| crystal | symmetry | case | expt. | theory | result |
|---|---|---|---|---|---|
| B1 Be2 Cs1 F2 O3 | No. 155 | - | volume 13.58 Å³/atom (293 K, diffraction) | PBEsol | volume per atom 13.5 Å³/atom |
| ZnS (zinc sulphide) | No. 186 | (0001) in-plane biaxial strain of +1.6% | unstrained ZnS (cubic, F-43m): band gap 3.68 eV (298 K) | LDA | calculated energy band gap 1.69 eV |